Computed values

When orthorhombic CaZnO2 (space group Pnma) is calculated with DFT-HSE06, the calculated band gap is 3.8 eV.

When rock-salt ScS (space group Fm-3m) (-2.25% uniaxial strain along [001]) is calculated with SOGGA, the calculated band gap is 0.0 eV. When unstrained ScS (Fm-3m) is measured, the band gap is 0 eV (metallic, no gap).

We ran r2SCANh on tetragonal Li4IClBr2 (space group I-4) and found that its calculated band gap is 5.7 eV.

When monoclinic Bi2Te2Se (space group Cm) is calculated with DFT (LDA), the calculated band gap is 0.2 eV. Experimentally, Bi2Te2Se (kawazulite, rhombohedral tetradymite-type, R-3m) has a band gap of 0.3 eV (single crystal, 295 K, infrared reflectance with Kramers-Kronig analysis).